Volume: calculated and measured

PuRh3 (Pm-3m): calculated: HSE06 15.69 Å³/atom; MS-B86bl 15.31 Å³/atom; PBE 16.46 Å³/atom; PBEsol 15.23 Å³/atom; r²SCAN 15.64 Å³/atom | expt.: 16.51 Å³/atom (diffraction); 16.11 Å³/atom (diffraction)
HoS (Fm-3m): calculated: r²SCAN 20.49 Å³/atom; PET-OMat-S (machine-learned potential) 20.64 Å³/atom; PBE 20.67 Å³/atom; r²SCAN+rVV10 20.32 Å³/atom; HSE06 20.35 Å³/atom | expt.: 20.10 Å³/atom (diffraction); 20.40 Å³/atom (diffraction)
C2H4N12 (P21/c): calculated: r²SCAN+rVV10 10.41 Å³/atom | expt.: 10.91 Å³/atom (153 K, diffraction)
CsAg2I3 (Pnma): calculated: r²SCAN+rVV10 38.51 Å³/atom; r²SCAN 41.1 Å³/atom; PBE0 42.93 Å³/atom | expt.: 39.52 Å³/atom (diffraction)
C14H12Br2N8O4Pd (P-1): calculated: r²SCAN+rVV10 10.84 Å³/atom | expt.: 11.47 Å³/atom (293 K, diffraction)
Pb2MoO5 (C2/m): calculated: r²SCAN 17.49 Å³/atom; PBEsol 17.21 Å³/atom; LAK 17.86 Å³/atom; LDA 15.85 Å³/atom; PBE 18.59 Å³/atom | expt.: 17.19 Å³/atom (293 K, diffraction); 16.98 Å³/atom (diffraction)
Ba5Er8Zn4O21 (I4/m): calculated: r²SCAN 13.86 Å³/atom | expt.: 14.09 Å³/atom (diffraction); 14.04 Å³/atom (diffraction)
C8H9N3O2 (P-1): calculated: r²SCAN+rVV10 8.66 Å³/atom | expt.: 9.11 Å³/atom (120 K, diffraction)